{"formula": "In1 Li2 Na1 P2", "sg": "No. 122", "xc": "r2SCAN", "average volume per atom [Å3/atom]": 20.2}
{"formula": "Ge3 Hg3 O17 Si5", "sg": "No. 1", "xc": "r2SCAN", "theoretical Kane parameter E_p for the transition across the lowest direct bandgap [eV]": 4.25}
{"formula": "F6 Li1 Lu1 Zn1", "sg": "No. 149", "xc": "r2SCAN", "average volume per atom [Å3/atom]": 11.9}
{"formula": "hexagonal MnCoGe", "xc": "r2SCAN", "magnetic moment [Bohr magnetons per atom]": 1.44, "measured": "saturation moment per atom 0.9267 μB (hexagonal Ni2In-type, literature measurement)"}
{"formula": "Hg2Sb3Br", "sg": "C2/c", "xc": "r²SCAN+rVV10", "density [g/cm^3]": 7.48, "energy above the convex hull of competing phases [meV per atom]": 2, "cohesive energy of the solid [eV/atom]": 2.06}
{"formula": "I1 S2 Tl5", "sg": "No. 140", "xc": "r²SCAN+rVV10", "electron density-of-states effective mass [m_e]": 0.31, "lightest principal electron mass [m_e]": 0.18, "maximum directional electron effective mass [m_e]": 0.33, "interband spacing to the next-higher band at the electron band edge [eV]": 0.18, "hole density-of-states effective mass [m_e]": 0.93, "smallest principal effective mass of holes [m_e]": 0.38}
{"formula": "Ba1 Na2 S4 Sn1", "sg": "No. 122", "case": "temperature: 300", "xc": "Boltzmann equation in PET-MAD, on a structure that the potential relaxed and DFT didn't", "wave-like tunneling fraction of κ_L at 300 K from the Boltzmann transport equation with a machine learning potential [%]": 25, "four-phonon scattering fraction for heat-carrying phonons at 300 K (BTE, MLIP) [%]": 11, "MLIP-BTE mean free path Λ_50 at 50% thermal conductivity accumulation at 300 K [nm]": 10.3}
{"formula": "InGeTe3", "sg": "P-31m", "xc": "r²SCAN+rVV10", "average volume per atom [Å3/atom]": 31.9}
{"formula": "Al1 Cl6 Hg2 Li1", "sg": "No. 1", "xc": "PBEsol", "density [g/cm^3]": 4.01}
{"formula": "ZrCuSiAs", "sg": "P4/nmm", "xc": "linear response in PBEsol", "electron-phonon coupling constant": 0.17}
{"formula": "CaAsO2Cl", "sg": "P21/m", "xc": "r2SCAN", "magnetic moment [Bohr magnetons per atom]": 0.00}
{"formula": "Ba4 Pd5 Si3", "sg": "No. 146", "xc": "r2SCAN", "density [g/cm^3]": 6.27, "energy above the convex hull of competing phases [meV per atom]": 78, "cohesive energy of the solid [eV/atom]": 4.24, "DOS at the Fermi level [per eV per atom]": 0.65}
{"formula": "Mo1 O6 Pb1 Sr2", "sg": "No. 36", "xc": "r2SCAN", "formation energy from the elements [eV/atom]": -2.44}
{"formula": "Hf1 La1 O6 Sb1", "sg": "No. 149", "xc": "HSE06", "theoretical minimum direct energy gap [eV]": 5.30, "density [g/cm^3]": 6.87, "energy above the convex hull of competing phases [meV per atom]": 31}
{"formula": "Ba1 In2 Pd2", "sg": "No. 129", "xc": "PBEsol", "density [g/cm^3]": 8.02, "DOS at the Fermi level [per eV per atom]": 0.60}
{"formula": "LiF", "sg": "P42/mnm", "case": "compare: structure", "xc": "LDA", "volume in the local-density approximation [Å3/atom]": 9.68, "LDA-calculated formation enthalpy ΔH_f at 0 K [eV/atom]": -3.120, "measured": "LiF (Fm-3m): volume 8.17 Å³/atom (diffraction), formation enthalpy -616 kJ/mol, or -3.192 eV/atom (298 K)"}
{"formula": "Au1 K2", "sg": "No. 62", "xc": "r2SCAN", "formation energy from the elements [eV/atom]": -0.19}
{"formula": "Ag1 Ca1 Li1", "sg": "No. 62", "xc": "r2SCAN", "density [g/cm^3]": 3.62, "energy above the convex hull of competing phases [meV per atom]": -8, "cohesive energy of the solid [eV/atom]": 2.39, "DOS at the Fermi level [per eV per atom]": 0.44}
{"formula": "orthorhombic SiP2", "sg": "No. 55", "xc": "r2SCAN", "density [g/cm^3]": 2.26, "cohesive energy of the solid [eV/atom]": 3.97}
{"formula": "La1 N2", "sg": "No. 15", "xc": "r2SCAN", "density [g/cm^3]": 6.31, "energy above the convex hull of competing phases [meV per atom]": -29, "cohesive energy of the solid [eV/atom]": 5.55, "DOS at the Fermi level [per eV per atom]": 0.50}
{"formula": "Sr2ScPO2", "sg": "I4/mmm", "xc": "HSE06", "formation energy from the elements [eV/atom]": -2.23}
{"formula": "Br2 N2 O4", "sg": "No. 2", "xc": "the Bethe-Salpeter equation for an X-ray absorption spectrum (on r²SCAN's bands)", "BSE absorption cross-section at the first N K-edge peak [Mb]": 6.857}
{"formula": "claudetite (As2O3)", "sg": "P21/c", "xc": "r²SCAN, of the electrons alone, at long wavelengths", "optical birefringence": 0.122, "index of refraction (n)": 1.938, "measured": "size of the birefringence 0.14 (claudetite, greatest minus least index), refractive index 1.92 (claudetite)"}
{"formula": "Br1 Cd1 F1", "sg": "No. 62", "xc": "r2SCAN", "formation energy from the elements [eV/atom]": -1.74}
{"formula": "Bi2 O5 Si1", "sg": "No. 36", "xc": "G0W0 with spin-orbit coupling", "theoretical VBM–CBM gap [eV]": 4.19}
{"formula": "H3 Na3 S1 Se2", "sg": "No. 156", "xc": "r2SCAN", "density [g/cm^3]": 2.61, "energy above the convex hull of competing phases [meV per atom]": 4, "cohesive energy of the solid [eV/atom]": 2.77}
{"formula": "Cs2AgAlP2", "sg": "Ibam", "xc": "r2SCAN", "optical dielectric constant calculated with r2SCAN": 7.25}
{"formula": "beta-ZrSi", "sg": "No. 63", "xc": "r2SCAN", "smallest principal value of the plasma frequency tensor [eV]": 3.36, "plasma frequency maximized over polarization directions [eV]": 3.95, "RMS Fermi velocity v_F,rms [10⁵ m/s]": 6.12, "ρλ [10⁻¹⁶ Ω m²]": 23.8, "ρλ figure of merit along the optimum axis [10⁻¹⁶ Ω m²]": 21.4, "resistivity times electron mean free path along the axis where the product is largest [10⁻¹⁶ Ω m²]": 26.8}
{"formula": "Be1 Si1 Zr1", "sg": "No. 194", "xc": "r2SCAN", "average volume per atom [Å3/atom]": 14.5}
{"formula": "Sc1 Te6 Tm3", "sg": "No. 12", "xc": "r2SCAN", "average volume per atom [Å3/atom]": 32.6}
{"formula": "B1 Ga1 N2", "sg": "No. 166", "xc": "HSE06", "theoretical VBM–CBM gap [eV]": 2.93}
{"formula": "Ir4ZnB3", "sg": "Pmmm", "xc": "r2SCAN", "theoretical VBM–CBM gap [eV]": 0.00}